B1 hafnium nitride, As-for-N substitution, site fraction 1/27 / GGA-PBEsol / N(E) within ~0.4 eV of E_F: 0.295 states/eV per atom
monoclinic PdNb2S2Se4 (C2/m, No. 12), two-dimensional crystal, 2-layer / HSE06 hybrid DFT / calculated E_g: 0.00 eV
Sr6ZnIn (C2/m), Y substituting for Sr (12-fold site), 1 in 24 / GGA-PBEsol / lattice parameter along the a axis: 7.985 Å / unit-cell parameter b: 7.989 Å / c-axis lattice parameter: 10.84 Å / average bond length at the dopant site (12 nearest neighbors): 4.078 Å / relative change in volume per atom: -1.830 %
Cu2SO5 (C2/m) / PBEsol+D3(BJ) / largest on-site spin moment: 0.002 Bohr magnetons; vs experimental value: ordered moment 0.86 μB (monoclinic dolerophanite, for Cu, 1.5 K, neutron powder diffraction)
K2NiF4-type Ca2SiO4 (I4/mmm) / r2SCANh / calculated widest band gap in the vicinity of the Fermi level: 5.867 eV / calculated HOMO-LUMO energy gap ΔE_HL: 5.867 eV
rhombohedral Ca4S3 (11-20) (R-3m, No. 166), t_film = 9.9 Å / r2SCAN+D3(BJ)-ATM / E_surf: 1.01 J m-2
triclinic Hg2Zn4S3Se3 (P1, No. 1), Mg-for-Zn substitution (site 2 of 4), site fraction 1/8 / r2SCAN+D3(BJ) (remark: doubtful: it includes the strain energy of another functional's geometry) / substitutional energy: -1.36 eV
monoclinic Ca2PdRh3Ge2P2 (C2, No. 5) / r2SCAN meta-GGA / calculated E_g: 0.00 eV